Calculations on L11 PtAg (R-3m) with optB88-vdW yield a density of states N(E) averaged over approximately E_F ± 0.2 eV of 0.413 states/eV per atom and a mean carrier speed at the Fermi energy of 8.312 10⁵ m/s.
With GGA-PBEsol, we obtain for wurtzite gallium mononitride (P63mc) a theoretical band gap E_g of 1.90 eV. Experimentally, it has a band gap of 3.42 eV (wurtzite, 300 K).
Calculations on In2AlP2As (Cm) ([010] axis strained uniaxially by -1%) with GGA-PBEsol yield a strain energy of 0.732 meV/atom and a longitudinal stress in uniaxial tension (+) or compression (−) of -0.947 GPa.
Calculations on InF3 (Pm-3m) with GGA-PBEsol yield an incompressibility of 91 GPa.
Calculations on L-antimony(III) oxide fluoride (Pnma) with PBEsol+D3 yield a V/N of 15.6 A^3/atom. Experiment gives it a volume of 16.62 Å³/atom (diffraction).
Calculations on B3P2As (Imm2) with r²SCAN yield a theoretical band gap E_g of 1.33 eV.
With r²SCAN, we obtain for CsScBr2Cl (P4/mmm) (+2.25% biaxial strain parallel to (110), zero out-of-plane strain) a density of states N(E) averaged over approximately E_F ± 0.2 eV of 0.582 states/eV per atom.
With HSE, we obtain for β-indium(II) selenide (P63/mmc) (under 2 GPa pressure) a theoretical band gap E_g of 1.18 eV. Measurements on InSe (P63/mmc) at ambient pressure find a band gap of 1.34 eV (single crystal, 17 K, optical absorption edge).
With SevenNet-l3i5 (machine-learned potential), we obtain for GeSb2Se2Te2 (Imm2) (at 0.5 GPa) a V/N of 29.5 A^3/atom.
Calculations on Al8C3Si3 (Cm) (-1% biaxial strain in the (001) plane) with PET-OMat-S (machine-learned potential) yield a V/N of 15.7 A^3/atom.
With GGA-PBE, we obtain for CaLa4HgSe8 (I-4) a CBM effective mass of 0.16 mₑ.
Calculations on ScInN2 (R-3m) with GGA-PBE yield a theoretical band gap E_g of 1.88 eV.
Calculations on zirconium titanate (ZrTiO4) (Pmn21) ((001)-plane biaxial strain: +2%) with GGA-PBEsol yield a strain energy of 4.166 meV/atom and a mean in-plane normal stress in the tension-positive convention of 1.855 GPa.
With PBE+D3, we obtain for B2 LuHg a V/N of 23.7 A^3/atom. When it is measured, the volume is 23.46 Å³/atom (diffraction).
With GGA-PBEsol, we obtain for LiBaP (P-62m) ((0001)-plane biaxial strain: +0.8%) a V/N of 25.1 A^3/atom.
Calculations on Zr3TiS8 (Pmm2) with LDA (remark: doubtful: it includes the strain energy of another functional's geometry) yield a ΔE_f of -1.55 eV per atom.
Calculations on LaNi4Zn (P-6m2) with GGA-PBEsol yield a ΔE_f of -0.32 eV per atom.
Calculations on VPt2Pd (P21/m) with GGA-PBE yield a net magnetization of 0.00 μB per atom.
With GGA-PBEsol, we obtain for cadmium difluoride (CdF2) (P6222) a V/N of 31.7 A^3/atom. Measurements on CdF2 (Fm-3m) find a volume of 13.03 Å³/atom (diffraction).
Calculations on InAl2Sb3 (P3m1) (under 1.5 GPa pressure) with GGA-PBEsol yield a volume change of -2.772 %.
With GGA-PBE, we obtain for NiAs-type baria ((0001)-plane biaxial strain: -0.5%) a V/N of 20.7 A^3/atom.
Calculations on Nb3W3Zn4 (Amm2) with GGA-PBE yield a density of states N(E) averaged over approximately E_F ± 0.2 eV of 0.395 states/eV per atom.
With GGA-PBEsol, we obtain for GaBNSb (P3m1) (+5.4% shear deformation between [11-20] and [1-100]) a mean NN distance of 1.846 Å, a d_min(B–first shell) of 1.551 Å and a maximum distance from B to its first-shell neighbors of 1.551 Å.
Calculations on TaSi3C4 (P3m1) with MACE-MPA-0 (machine-learned potential) yield a ΔE_f of -0.09 eV per atom.